Calculated properties

With GGA-PBE, we obtain for the (10-11) surface of Ni3S2 (R32) (8.1 Å film) a γ_surf of 0.7 J m-2. With RPBE, we obtain for a slab cut parallel to the (10-11) plane of Sb (approx. thickness 11 Å, Ge instead of the outermost Sb) a computed VBM–CBM gap of 0.0 eV. Calculations on a sheet of GeCrTe3 (R-3) (1 layer) with HSE yield a computed VBM–CBM gap of 1.0 eV. In experiments on bulk GeCrTe3 (R-3), the band gap is 0.6 eV (indirect, approximate). With r²SCAN, we obtain for tantalum replacing titanium (TaTi) (site 3 of 3) in HfTi3Si3Ge (Pm) (1 out of 12) an electronic DOS in a window of about ±0.4 eV centered on the Fermi energy of 0.353 states/eV per atom. With r2SCAN+D3(BJ), we obtain for an ultrathin sheet of InGa5Se6 (Cm) (thickness 1 layer) a computed min. direct gap of 2.474 eV. Calculations on an ultrathin sheet of WMoS2Te2 (Cm) (thickness 1 layer) with vdW-DF-C09 yield a ΔEf of -0.4 eV/atom. With PW91, we obtain for the (110) facet of B1 SrTe (7.0-Å-thick slab) an ionisation energy of 3.8 eV. With GGA-PBE, we obtain for the (110) surface of Ba2S3 (I41md) (8.6 Å film) a mean distance to the closest neighbouring atom of 2.675 Å, a distance between the top and bottom atomic planes of the slab of 6.962 Å and a minimum interatomic distance of 2.104 Å. With GGA-PBE, we obtain for InGaSTe (C2) (remark: doubtful) a ⟨ε∞⟩ of 10.51 and a direction-averaged n(0) of 3.242. Calculations on W2Pt4NiSi5 (Pm) with SevenNet-l3i5 (machine-learned potential) yield a ΔEf of -0.4 eV/atom. With PET-MAD-S 1.6 (machine-learned potential), we obtain for Si2SnC (P31m) a ΔEf of 0.4 eV/atom. Calculations on Sn2Pt2S7Se (Cm) with r2SCAN+D3(BJ) yield an average electron effective mass of 0.52 m_e. With GGA-PBEsol, we obtain for zinc-blende BeS (F-43m) a static relative permittivity of 7. Calculations on the (11-20) facet of RuIr (R-3m) (5.4-Å-thick slab) with PW91 yield an electronic DOS in a window of about ±0.2 eV centered on the Fermi energy of 1.291 states/eV per atom. Calculations on the (110) facet of Mn3Al (Fm-3m) (8.1-Å-thick slab) with GGA-PBE (remark: not the ground state; doubtful: the cells may be in different spin or electronic states, so their differences needn't come from the stated change) yield an electronic DOS in a window of about ±0.2 eV centered on the Fermi energy of 0.943 states/eV per atom, a near-EF spin polarization of -8.86 % and a maximum local spin moment of 2.938 Bohr magnetons. Calculations on ordered Mg0.5Zn0.5O (P4/mmm) with HSE yield a computed VBM–CBM gap of 3.2 eV. Experimentally, Mg0.5Zn0.5O (alloy) has a band gap of 4.5 eV (film). With GGA-PBE, we obtain for monoclinic ZnWO4 an atomic volume of 11 A^3/atom. Experimentally, it has a volume of 11.03 Å³/atom (diffraction). Calculations on iron replacing cobalt (FeCo) in C15 TaCo2 (1 out of 16) with GGA-PBE (remark: doubtful) yield a net spin magnetisation per cell of 6.884 Bohr magnetons. With PBE+D4, we obtain for the (11-20) facet of Ag2F (P-3m1) (4.3-Å-thick slab) a work function φ of 4.4 eV. With GGA-PBEsol, we obtain for the (11-20) surface of Cu5Zn2 (R-3m) (5.3 Å film) a work function φ of 4.0 eV. With GGA-PBE, we obtain for the (111) facet of AuCu3-type ScIn3 (10.3-Å-thick slab) a work function φ of 4.1 eV. With DFT-LDA, we obtain for a slab cut parallel to the (10-10) plane of CuNiTe2 (slab thickness of about 7 Å) a computed VBM–CBM gap of 0.0 eV. With GGA-PBE, we obtain for the (010) facet of CuGaAsCl (Cc) (7.9-Å-thick slab) an electron affinity (EA) of 3.7 eV. Calculations on zinc replacing silicon (ZnSi) in ordered TiSi0.5Ge0.5 (Pmmm) (1 out of 8) with r²SCAN yield an electronic DOS in a window of about ±0.4 eV centered on the Fermi energy of 0.576 states/eV per atom. With GGA-PBE, we obtain for the (100) facet of Cu3In2AlO6 (C2/m) (21.4-Å-thick slab) a mean distance to the closest neighbouring atom of 1.902 Å, a distance between the top and bottom atomic planes of the slab of 20.76 Å and a minimum interatomic distance of 1.807 Å. Calculations on cotunnite-type CaH2 (Pnma) with MS2 yield a computed maximum gap around the Fermi energy of 3.520 eV and a computed gap between the highest occupied and lowest unoccupied levels of 3.520 eV. Calculations on TlInS2-II (R-3m) with HSE06@PBE yield a computed maximum gap around the Fermi energy of 1.035 eV and a computed gap between the highest occupied and lowest unoccupied levels of 1.035 eV. Measurements on TlInS2 (layered, C2/c) find a band gap of 2.28 eV (fundamental absorption edge). With SevenNet-l3i5 (machine-learned potential), we obtain for ordered CuHf1.5Zr0.5 (Cm) (remark: doubtful: it relaxed to a cell whose proportions differ from the given one's by over 8%) a ΔEf of -0.1 eV/atom. Calculations on tungsten replacing niobium (WNb) in ordered Ta0.5Nb0.5C (R-3m) (1 out of 7) with GGA-PBE yield a substitution energy E_sub of 1.6 eV. With BLYP, we obtain for the (010) facet of M'-type YTaO4 (5.4-Å-thick slab) (remark: doubtful: it includes the strain energy of another functional's geometry) a γ_surf of 0.4 J m-2. Calculations on a slab cut parallel to the (110) plane of In (approx. thickness 13 Å, Ta instead of the outermost In) with GGA-PBEsol yield a work function φ of 4.8 eV. With GGA-PBEsol, we obtain for a neutral gallium-on-boron antisite (GaB) (site 3 of 4) in Ga3B4As7 (Cm) (supercell size: 42 atoms) a mean outward displacement of first-shell atoms from the defect site of 0.245 Å and a maximum host-atom displacement of 0.364 Å.